DFT results

Task: estimate the DFT (PBEsol) result for Al3 P2 Sb1 (P3m1, No. 156).
Answer: c33 142.8 GPa, c44 32.13 GPa, isotropic Poisson ratio (VRH) 0.282, theoretical Vickers hardness (H_v, empirical model) 5.448 GPa, isotropic aggregate V_P 6.128 km/s and polycrystalline transverse sound velocity 3.377 km/s

Q: What does DFT (PBEsol) give for Sn3N4 (P31c)?
A: The c33 is 184.7 GPa and the c44 is 42.38 GPa.

Q: What does DFT (PBEsol) give for C2 In2 K1 Tl1 (P-6m2, No. 187)?
A: The c33 is 63.54 GPa and the c44 is 18.43 GPa.

Task: estimate the r2SCAN meta-GGA result for B1 In1 P2 (R3m, No. 160).
Answer: c33 256.5 GPa, c44 51.10 GPa, isotropic Poisson ratio (VRH) 0.259, theoretical Vickers hardness (H_v, empirical model) 7.755 GPa, isotropic aggregate V_P 6.082 km/s and polycrystalline transverse sound velocity 3.471 km/s

Q: What does r2SCAN meta-GGA give for wurtzite InP (P63mc, No. 186)?
A: The c33 is 136.6 GPa, the c44 is 28.41 GPa, the isotropic Poisson ratio (VRH) is 0.286, the theoretical Vickers hardness (H_v, empirical model) is 5.162 GPa, the isotropic aggregate V_P is 4.923 km/s and the polycrystalline transverse sound velocity is 2.694 km/s.
When InP (F-43m) is measured, the nanoindentation hardness is 6.41 GPa. When InP (zincblende, F-43m) is measured, the Poisson's ratio is 0.369 (300 K, stress and strain within {111} plane; derived from measured elastic constants, ultrasonic wave velocity), the longitudinal speed of sound is 5.13 km/s (300 K) and the transverse speed of sound is 3.1 km/s (300 K).

Q: What does DFT (PBE) give for CuAu-type InGaP2?
A: The c33 is 104.7 GPa, the c44 is 49.98 GPa, the isotropic Poisson ratio (VRH) is 0.255, the theoretical Vickers hardness (H_v, empirical model) is 5.901 GPa, the isotropic aggregate V_P is 5.229 km/s and the polycrystalline transverse sound velocity is 2.999 km/s.

Q: What does DFT-LDA give for Na1 S1 Se1 V1 (P-6m2, No. 187)?
A: The c33 is 147.5 GPa, the c44 is 44.68 GPa, the isotropic Poisson ratio (VRH) is 0.234, the isotropic aggregate V_P is 5.686 km/s, the polycrystalline transverse sound velocity is 3.353 km/s and the Debye temperature from elastic constants is 432.9 K.

Task: estimate the GFN1-xTB (tight binding) result for W2MoReS8 (P3m1) (remark: doubtful: it relaxed to a cell whose proportions differ from the given one's by over 8%).
Answer: c33 81.66 GPa, c44 7.26 GPa and isotropic Poisson ratio (VRH) 0.325

Q: What does DFT-LDA give for C1 Si1 (P-6m2, No. 187)?
A: The c33 is 559.6 GPa and the c44 is 113.0 GPa.

Task: estimate the DFT (PBE) result for Ga1 O6 Pb2 Sb1 (P4/mmm, No. 123).
Answer: c33 213.8 GPa, c44 58.38 GPa, isotropic Poisson ratio (VRH) 0.285, isotropic aggregate V_P 5.186 km/s, polycrystalline transverse sound velocity 2.842 km/s and Debye temperature from elastic constants 401.0 K

Task: estimate the r2SCAN meta-GGA result for Cd1 Te2 Zn1 (I-42d, No. 122).
Answer: c33 59.92 GPa, c44 26.43 GPa, isotropic Poisson ratio (VRH) 0.312, isotropic aggregate V_P 3.523 km/s, polycrystalline transverse sound velocity 1.840 km/s and Debye temperature from elastic constants 194.2 K

Task: estimate the r2SCAN meta-GGA result for Nb3 S4 (P63/m, No. 176).
Answer: c33 195.0 GPa, c44 69.39 GPa, isotropic Poisson ratio (VRH) 0.255, isotropic aggregate V_P 5.794 km/s, polycrystalline transverse sound velocity 3.324 km/s and Debye temperature from elastic constants 408.2 K

Q: What does DFT-LDA give for In1 N2 Sc1 (P4/mmm, No. 123)?
A: The c33 is 335.4 GPa, the c44 is 133.1 GPa, the isotropic Poisson ratio (VRH) is 0.247, the isotropic aggregate V_P is 7.518 km/s, the polycrystalline transverse sound velocity is 4.359 km/s and the Debye temperature from elastic constants is 634.6 K.

Q: What does DFT (PBE) give for Ge3 Si2 Sn1 (I-4m2, No. 119)?
A: The c33 is 109.0 GPa, the c44 is 54.03 GPa, the isotropic Poisson ratio (VRH) is 0.205, the theoretical Vickers hardness (H_v, empirical model) is 6.894 GPa, the isotropic aggregate V_P is 5.268 km/s and the polycrystalline transverse sound velocity is 3.209 km/s.

Q: What does DFT-LDA give for hexagonal K3As?
A: The c33 is 36.61 GPa, the c44 is 5.95 GPa, the isotropic Poisson ratio (VRH) is 0.286, the isotropic aggregate V_P is 3.411 km/s, the polycrystalline transverse sound velocity is 1.866 km/s and the Debye temperature from elastic constants is 191.2 K.

Q: What does DFT (PBEsol) give for Sn1 Th2 (I4/mcm, No. 140)?
A: The c33 is 114.7 GPa, the c44 is 52.76 GPa, the isotropic Poisson ratio (VRH) is 0.297, the isotropic aggregate V_P is 3.476 km/s, the polycrystalline transverse sound velocity is 1.869 km/s and the Debye temperature from elastic constants is 200.0 K.

Q: What does GFN1-xTB (tight binding) give for PbSi2N4 (I-42d)?
A: The c33 is 196.5 GPa, the c44 is 79.54 GPa, the isotropic Poisson ratio (VRH) is 0.294, the isotropic aggregate V_P is 6.053 km/s, the polycrystalline transverse sound velocity is 3.271 km/s and the Debye temperature from elastic constants is 467.8 K.

Q: What does DFT (PBE) give for InAlSb2 (R3m) (on the lattice of GaAlSb2)?
A: The c33 is 108.1 GPa, the c44 is 20.78 GPa, the isotropic Poisson ratio (VRH) is 0.337, the isotropic aggregate V_P is 4.268 km/s, the polycrystalline transverse sound velocity is 2.116 km/s and the Debye temperature from elastic constants is 227.3 K.

Task: estimate the r2SCAN meta-GGA result for GeSi3 (P-4m2).
Answer: c33 157.9 GPa and c44 78.99 GPa

Task: estimate the PBE+D3(BJ) result for Ga4Te2SeS (P3m1).
Answer: c33 34.28 GPa, c44 10.36 GPa and isotropic Poisson ratio (VRH) 0.254

Task: estimate the optB88-vdW result for Ag1 Cl2 Li1 (R3m, No. 160).
Answer: c33 47.90 GPa, c44 3.82 GPa, isotropic Poisson ratio (VRH) 0.424, isotropic aggregate V_P 3.055 km/s, polycrystalline transverse sound velocity 1.109 km/s and Debye temperature from elastic constants 130.5 K

Q: What does AM05 give for O2 Sn1 (P42/nmc, No. 137) (using the ZrO2 cell parameters)?
A: The c33 is 342.3 GPa, the c44 is 10.65 GPa and the isotropic Poisson ratio (VRH) is 0.396.
Experimentally, unstrained O2 Sn1 (P42/mnm) has a Poisson's ratio of 0.29 (298 K).

Q: What does DFT (PBE) give for Na2 Nb1 O6 Ta1 (P4/mmm, No. 123)?
A: The c33 is 423.1 GPa, the c44 is 76.82 GPa, the isotropic Poisson ratio (VRH) is 0.260, the isotropic aggregate V_P is 7.775 km/s, the polycrystalline transverse sound velocity is 4.429 km/s and the Debye temperature from elastic constants is 630.1 K.

Q: What does DFT (PBE) give for Cd2 Se1 Te1 (R3m, No. 160)?
A: The c33 is 66.05 GPa, the c44 is 12.07 GPa, the isotropic Poisson ratio (VRH) is 0.340, the isotropic aggregate V_P is 3.257 km/s, the polycrystalline transverse sound velocity is 1.603 km/s and the Debye temperature from elastic constants is 167.2 K.

Q: What does DFT (PBE) give for Cd3MgS3Se (P3m1)?
A: The c33 is 82.19 GPa, the c44 is 14.58 GPa, the isotropic Poisson ratio (VRH) is 0.354, the isotropic aggregate V_P is 4.176 km/s, the polycrystalline transverse sound velocity is 1.985 km/s and the Debye temperature from elastic constants is 223.6 K.

Q: What does optB88-vdW give for Bi1 Ga1 N2 (R-3m, No. 166)?
A: The c33 is 264.1 GPa, the c44 is 59.62 GPa, the isotropic Poisson ratio (VRH) is 0.354, the isotropic aggregate V_P is 4.624 km/s, the polycrystalline transverse sound velocity is 2.197 km/s and the Debye temperature from elastic constants is 307.0 K.

Task: estimate the DFT (PBEsol) result for wurtzite AlSb (P63mc, No. 186).
Answer: c33 110.1 GPa and c44 22.49 GPa

Task: estimate the r2SCAN meta-GGA result for Bi1 Cr1 O3 (R32, No. 155).
Answer: c33 164.7 GPa, c44 52.39 GPa and max. atomic spin moment m_s 2.469 Bohr magnetons
Measurements on Bi1 Cr1 O3 (C2/c) find an ordered moment of 2.55 μB (for Cr, by neutron diffraction).

Task: estimate the DFT (PBEsol) result for Cu1 Ga5 S8 (P-42m, No. 111).
Answer: c33 70.60 GPa, c44 36.64 GPa, isotropic Poisson ratio (VRH) 0.251, isotropic aggregate V_P 4.769 km/s, polycrystalline transverse sound velocity 2.750 km/s and Debye temperature from elastic constants 332.7 K

Q: What does r2SCAN meta-GGA give for Ga1 In2 O6 Sc1 (R3, No. 146)?
A: The c33 is 256.0 GPa, the c44 is 76.87 GPa, the isotropic Poisson ratio (VRH) is 0.312, the isotropic aggregate V_P is 6.840 km/s, the polycrystalline transverse sound velocity is 3.573 km/s and the Debye temperature from elastic constants is 525.6 K.

Task: estimate the DFT (PBE) result for Ge3 S2 Te1 (P-3m1, No. 164).
Answer: c33 96.38 GPa, c44 59.31 GPa, isotropic Poisson ratio (VRH) 0.196, isotropic aggregate V_P 4.777 km/s, polycrystalline transverse sound velocity 2.936 km/s and Debye temperature from elastic constants 342.7 K

Q: What does DFT (PBEsol) give for As3 B5 Ga1 P3 (P3m1, No. 156)?
A: The c33 is 331.7 GPa, the c44 is 83.06 GPa, the isotropic Poisson ratio (VRH) is 0.219, the theoretical Vickers hardness (H_v, empirical model) is 13.63 GPa, the isotropic aggregate V_P is 7.512 km/s and the polycrystalline transverse sound velocity is 4.508 km/s.